At the HSE06 level, Sn4HfZr3S12 [Pm] shows a computed E_gap of 1.7 eV. At the HSE06 level, orthorhombic scandium oxide [Pbca, #61] ((100) plane strained biaxially by +3.6%) (remark: doubtful: two programs disagree under PBEsol) shows an elastic strain energy of 27.83 meV/atom. According to HSE06, monoclinic RbSeO2F [P21/m, #11] ((001) plane strained biaxially by -1.6%) has a mean atomic volume of 21 A^3/atom. At the r²SCAN level, monoclinic GaAl7P2As6 [Pm, #6] (remark: doubtful) shows an electron effective mass m* of 0.33 m_e. According to MS1, hexagonal Sn4B2TeSe [P-6m2, #187] has a density of electronic states g(E) within roughly 0.2 eV on either side of the Fermi level of 0.319 states/eV per atom. According to LDA, rhombohedral AmBi [R-3m, #166] has a density of electronic states g(E) within roughly 0.4 eV on either side of the Fermi level of 2.314 states/eV per atom and a largest local magnetic moment (spin contribution) of 6.251 μ_B. According to MS-B86bl, PtCu6Al7 [P2/m] has a heat of formation of -0.3 eV atom⁻¹. According to HSE06, layered perovskite strontium orthotitanate has a computed E_gap of 3.5 eV. When Sr2TiO4 (I4/mmm) is measured, the band gap is 3.52 eV (powder, 295 K, diffuse reflectance). At the PBEsol level, LaAgIn5 [P4/mmm] (-1.5% biaxial strain in the (001) plane) shows an elastic strain energy of 2.624 meV/atom and a mean in-plane normal stress in the tension-positive convention of -1.181 GPa. According to HSE06+D3(BJ), monoclinic PdGeSe4 [P2/m, #10] ((100) plane strained biaxially by +3%) has a density of electronic states g(E) within roughly 0.2 eV on either side of the Fermi level of 0.094 states/eV per atom. According to HISS+SOC, Zr5SSe9 [P3m1] has a computed E_gap of 1.1 eV. According to r²SCAN, GeSe2 [Fdd2] has a length of lattice vector a of 12.43 Å, a lattice parameter b of 23.88 Å, a c lattice constant of 7.391 Å, a D_calc of 4.190 g/cc, a mean distance to the closest neighbouring atom of 2.368 Å and a shortest center-to-vertex distance in the Ge coordination polyhedron of 2.363 Å. Experimentally, GeSe2 (orthorhombic) has a density of 4.345 g/cm³. At the HSE06 level, Cu2GaAlS4 [I-4] (-1.5% uniaxial strain along [110]) (remark: doubtful: the cell may not be fully relaxed) shows an applied uniaxial stress (σ > 0 for tension) of -1.933 GPa. At the r²SCAN level, Ir8Li3ZnGe4 [I4/mmm] shows a B0 of 201 GPa. According to PBEsol+SOC, rhombohedral SrVF6 [R-3m, #166] has a net spin moment of 0.1 Bohr magnetons per atom. According to vdW-DF3-opt1, tetragonal Ta2NbWCo8 [P-4m2, #115] has a mean atomic volume of 12 A^3/atom.